Calculated properties

When Nb3B4 (Immm) (-2% (001) biaxial strain) is calculated with DFT (PBE), the unit-cell edge length a is 3.085 Å, the unit-cell parameter b is 3.241 Å, the c-axis lattice parameter is 14.28 Å, the mass per unit volume is 7.487 g/cm^3, the average nearest-neighbor distance is 2.058 Å and the shortest Nb–X distance (X in the first shell) is 2.366 Å. Measurements on Nb3B4 (Immm) find a = 3.137, b = 3.305, c = 14.82 Å (diffraction, on the paper's own axes). Measurements on unstrained Nb3B4 (orthorhombic, Immm) find a density of 7.28 g/cm³ (theoretical density from lattice). When Cr4PtNi3Zn4 (Amm2) is calculated with DFT (PBE), the unit-cell edge length a is 7.974 Å, the unit-cell parameter b is 4.895 Å and the c-axis lattice parameter is 8.539 Å. When GeSSe (P3m1) (-0.5% [1-100] uniaxial strain) is calculated with PBE+D3(BJ), the unit-cell edge length a is 3.500 Å, the c-axis lattice parameter is 5.863 Å, the mass per unit volume is 4.888 g/cm^3, the average nearest-neighbor distance is 2.475 Å, the shortest Ge–X distance (X in the first shell) is 2.446 Å and the first-shell Ge bond distance (max.) is 2.534 Å. Measurements on unstrained GeSSe (β) find a density of 3.6 g/cm³ (after shock compression). We ran rev-vdW-DF2 on InB7N8 (Cmm2) (at 8 gigapascals) and found that its unit-cell edge length a is 5.298 Å, its unit-cell parameter b is 11.36 Å, its c-axis lattice parameter is 4.554 Å, its mass per unit volume is 3.665 g/cm^3, its average nearest-neighbor distance is 1.485 Å and its shortest In–X distance (X in the first shell) is 1.857 Å. When PbCdSe2 (R-3m) is calculated with DFT (PBEsol), the unit-cell edge length a is 4.156 Å, the c-axis lattice parameter is 20.26 Å, the mass per unit volume is 7.851 g/cm^3 and the average nearest-neighbor distance is 2.888 Å. When In6Ga6TeS2Se9 (P31m) (+1.2% biaxial strain in the (0001) plane) is calculated with PBE+D3(BJ), the unit-cell edge length a is 6.804 Å, the c-axis lattice parameter is 16.47 Å, the mass per unit volume is 5.054 g/cm^3, the average nearest-neighbor distance is 2.564 Å, the shortest In–X distance (X in the first shell) is 2.527 Å and the first-shell In bond distance (max.) is 2.805 Å. We ran DFT (PBE) on tetragonal yttrium oxychloride and found that its unit-cell edge length a is 3.909 Å, its c-axis lattice parameter is 6.757 Å, its mass per unit volume is 4.515 g/cm^3 and its average nearest-neighbor distance is 2.531 Å. Experiment gives it a = 3.89, c = 6.59 Å (PbFCl type). When cubic perovskite strontium stannate (at 10 gigapascals) is calculated with DFT (PBEsol), the unit-cell edge length a is 3.981 Å, the mass per unit volume is 6.693 g/cm^3, the average nearest-neighbor distance is 2.155 Å, the shortest Sr–X distance (X in the first shell) is 2.815 Å, the first-shell Sr bond distance (max.) is 2.815 Å and the volume change is -5.382 %. Measurements on SrSnO3 (perovskite, Pnma) at ambient pressure find a density of 6.434 g/cm³ (from unit-cell volume).